Calculated properties

When a neutral Ta-on-Nb antisite (site 2 of 3) in Nb6Ta [I4/mmm] (supercell of 35 atoms) is calculated with r2SCAN, the average nearest-neighbor outward relaxation at the defect site is 0.009 Å and the displacement d_max of the most displaced host atom is 0.023 Å. We ran r2SCAN+rVV10 on AlAgMg2S4 [I-42m] and found that its formation enthalpy is -1.33 eV per atom. We ran TM on the AlZr4(001) surface [I4/m] (4.2 Å thick) (remark: doubtful: it includes the strain energy of another functional's geometry) and found that its γ_surf is 1.69 J/m2. We ran optB88-vdW on Te substituting for S (site 3 of 3) in Ta2WS5Se [Cm] (1 in 20) (remark: doubtful: it includes the strain energy of another functional's geometry) and found that its substitution energy E_sub is 1.72 eV. We ran PBEsol on ordered BaScAuTe0.5Se2.5 [Pm] and found that its volume is 25.9 Å^3/atom. We ran HSE06 on a (100) film of Mg2TaN3 (about 10 Å thick ({11-20} on the underlying hexagonal axes)) and found that its IP is 5.41 eV. We ran PBEsol on a neutral Ta monovacancy in Nb2TaN3 [P-3m1] (48-atom supercell, elemental reference states) and found that its E_form is 1.70 eV. When an atomically thin sheet of ordered NbPtSe1.5S0.5Te2 is calculated with PBEsol (remark: doubtful: a reported test of magnetic order or of stability may not show what is said of it), the mixing energy relative to isostructural NbPtSe2Te2 and NbPtS2Te2 sheets is -0.992 meV/atom. We ran HSE06 on CdHg4Te5 [Cm] and found that its calculated maximum gap around the Fermi energy is 0.214 eV and its calculated occupied-unoccupied gap is 0.214 eV. Measurements on CdHg4Te5 (alloy, F-43m) find a band gap of 0.15 eV (295 K, standard empirical value). We ran PBEsol on Sb at the Sn position (8-fold site) in Sn3AgRh4La2 [C222] (substituted fraction x = 1/9) and found that its density of states N(E) averaged over approximately EF ± 0.4 eV is 0.587 states/eV per atom. When the (10-11) surface of SrTa2O6 (strontium metatantalate) [P-31m] (10.4 Å thick) is calculated with r2SCAN+rVV10, the γ_surf is 0.92 J/m2. We ran HSE06 on a neutral Zr-on-Bi antisite (site 2 of 2) in ZrBi2CaO6 [R3] (supercell of 30 atoms) and found that its calculated maximum gap around the Fermi energy is 1.785 eV, its calculated occupied-unoccupied gap is 1.785 eV and its total spin magnetic moment of the cell is 1 μ_B. When Al at the Fe position (site 5 of 8) in NiCoFe8 [P3m1] (12.5% Al substitution) is calculated with WC (remark: doubtful), the density of states N(E) averaged over approximately EF ± 0.4 eV is 1.226 states/eV per atom, the spin polarisation of the electronic states near the Fermi level is -2.40 %, the total spin magnetic moment of the cell is 2.957 μ_B and the max. atomic spin moment ms is 1.406 μ_B. When vanadium at the Ti position in Ti2HfB4 [Immm] (substituted fraction x = 1/10) is calculated with PBEsol, the density of states N(E) averaged over approximately EF ± 0.4 eV is 0.333 states/eV per atom. When the La2Sr2O5(001) surface [Cmce] (10.2 Å thick) is calculated with HSE06, the calculated energy gap is 3.62 eV. We ran HSE06 on P at the N position (site 4 of 5) in Zr6HfC2N5 [Imm2] (substituted fraction x = 1/10) and found that its density of states N(E) averaged over approximately EF ± 0.4 eV is 0.239 states/eV per atom. When Fe at the Mn position (12-fold site) in Mn2Ge [I4/mmm] (25% Fe substitution) is calculated with PBEsol, the lattice parameter a is 3.521 Å, the length of lattice vector c is 12.35 Å, the ⟨d⟩ from the doped site to its 12 NNs is 2.549 Å and the lattice volume change on a per-atom basis is 0.825 %. When S at the P position (next to 1 Ga and 3 In) in Ga2In5P2As5 [Cm] (substituted fraction x = 1/6) is calculated with optPBE-vdW, the calculated occupied-unoccupied gap is 0.000 eV. When GaIn2Te3 [C2/m] is calculated with MACE-MPA-0 (machine-learned potential), the B0 is 37 GPa. We ran r2SCAN on the RhCr(100) surface [Cmmm] (11.4 Å thick) and found that its γ_surf is 2.98 J/m2. We ran HSE06 on a neutral Te-on-Cd antisite (next to 4 Se) in CdHgSeTe [P3m1] (32-atom cell, from the pure elements) (remark: doubtful: it includes the strain energy of another functional's geometry) and found that its E_form is 2.60 eV. We ran AM05 on a neutral As monovacancy (site 3 of 5) in ordered In0.125Al0.875P0.375As0.625 [Cm] (supercell of 48 atoms) and found that its total spin magnetic moment of the cell is 0.998 μ_B and its max. atomic spin moment ms is 0.050 μ_B. When a neutral Si-on-Ni antisite (site 3 of 3) in InNi4Ca2Si3 [P-4m2] (supercell of 30 atoms) is calculated with r2SCAN, the density of states N(E) averaged over approximately EF ± 0.4 eV is 0.502 states/eV per atom. We ran PBEsol on GaB4As3PSb [P1] and found that its volume is 15.5 Å^3/atom. We ran rVV10 on a neutral S monovacancy (next to 1 Re and 2 W) in ReW3S4Se4 [Pmm2] (supercell of 24 atoms) (remark: doubtful: the average over energy may be far from the value at the Fermi level itself, and can even change the other way) and found that its density of states N(E) averaged over approximately EF ± 0.4 eV is 0.215 states/eV per atom. When RuCu2Al3 [P4/mmm] is calculated with r2SCAN, the density of states N(E) averaged over approximately EF ± 0.2 eV is 0.176 states/eV per atom. When a neutral O monovacancy (4-fold site) in AlNiScO4 [Imma] (supercell of 28 atoms) is calculated with r2SCAN (remark: not the ground state), the displacement d_max of the most displaced host atom is 0.166 Å. When the V3Si2(100) surface [P4/mbm] (9.5 Å thick) is calculated with MS1, the density of states N(E) averaged over approximately EF ± 0.2 eV is 0.700 states/eV per atom. When GeO2 (germanium dioxide) [C2/m] is calculated with HISS, the calculated smallest direct gap is 5.662 eV. In the lab, GeO2 (rutile, P42/mnm) shows a band gap of 4.6 eV (single crystal, spectroscopic ellipsometry). We ran PBEsol on the hexagonal YH3O3(0001) surface (3.5 Å thick) and found that its IP is 5.83 eV. When RhInO3 perovskite is calculated with HISS, the calculated energy gap is 3.29 eV. We ran HSE06 on Ga substituting for Sn in CaBi2SnO6 [R3] (1 in 4) (remark: doubtful: it includes the strain energy of another functional's geometry) and found that its substitution energy E_sub is 1.72 eV.